Calculated properties

crystal & space group & case & measured & functional & remark & result \\
\hline
YLuSb & P4/nmm, tetragonal & - & - & PBEsol & - & energy of formation -0.85 eV/atom \\
blue gold (AuIn$_{2}$) & - & -0.75% uniaxial strain along [111] & unstrained AuIn2 (Fm-3m): band gap = 0 eV (a metal, no gap) & HISS & - & theoretical band gap 0.00 eV \\
BaAg$_{2}$GeS$_{3}$Se & P2$_{1}$, monoclinic & - & - & optB88-vdW & - & theoretical smallest direct gap 0.660 eV \\
Pd$_{2}$NiSi$_{4}$ & C2/m, monoclinic & +0.8% uniaxial strain along [100] & - & HSE06 & - & theoretical band gap 0.00 eV \\
InPS & C2/m, monoclinic & - & - & rev-vdW-DF2 & - & shear modulus (Hill average) 12.17 GPa; Young's modulus (Hill average) 30.68 GPa; Poisson's ratio (Hill average) 0.261 \\
HfNbN & P4/nmm, tetragonal & - & - & PBEsol & without LO-TO splitting & top optical phonon 549 cm-1 \\
Sc$_{2}$PdSi$_{2}$ & C2/m, monoclinic & +2.4% uniaxial strain along [001] & - & r²SCAN+rVV10 & doubtful: the average over energy may be far from the value at the Fermi level itself, and can even change the other way & density of states within about 0.2 eV of the Fermi level 0.683 states/eV per atom \\
NiPtAl$_{2}$ & P4/mmm, tetragonal & - & - & r²SCAN & - & reflectance at 589 nm 55.44 %; refractive index at 589 nm 2.617; extinction coefficient at 589 nm 3.227; refractive index at 193 nm 1.905; extinction coefficient at 193 nm 1.935 \\
C$_{2}$H$_{8}$AtN & C2/m, monoclinic & - & - & rVV10 & doubtful & hole mass (harmonic mean over directions) 1.510 m_e \\
IrCoSi$_{4}$ & R$\bar{3}$m, rhombohedral & - & - & MACE-MPA-0 (machine-learned potential) & - & volume 14.3 Å³/atom \\
Mg5Y & P4/mmm & - & - & PBEsol & - & energy of formation -0.04 eV/atom \\
YZn$_{2}$O$_{6}$ & P$\bar{3}$1m, trigonal & - & - & LDA & doubtful: the cells may be in different spin or electronic states, so their differences needn't come from the stated change & density of states within about 0.2 eV of the Fermi level 1.401 states/eV per atom \\
SrAu$_{2}$GeO$_{4}$ & I222, orthorhombic & -3% uniaxial strain along [010] & - & PBEsol & doubtful: the gap is so narrow that the bands may be crossed or inverted & theoretical smallest direct gap 0.977 eV \\
Pt$_{4}$CoAl$_{5}$ & P4/mmm, tetragonal & +1.5% shear strain between [001] and [100] & - & HSE06 & - & density of states within about 0.2 eV of the Fermi level 0.258 states/eV per atom; spin polarisation near the Fermi level 2.20 %; largest spin moment on one atom 1.447 μB \\
Mg$_{3}$Zn$_{4}$Se$_{7}$ & R3m, rhombohedral & - & - & LDA & - & hole mass (harmonic mean over directions) 0.319 m_e \\
PbCdSn$_{2}$S$_{4}$ & P2/m, monoclinic & - & - & r²SCAN & - & density 5.919 g/cm³; mean distance to the nearest neighbour 2.853 Å; lattice constant a 7.044 Å; lattice constant b 4.083 Å; lattice constant c 7.091 Å; β of the conventional cell 109.5 ° \\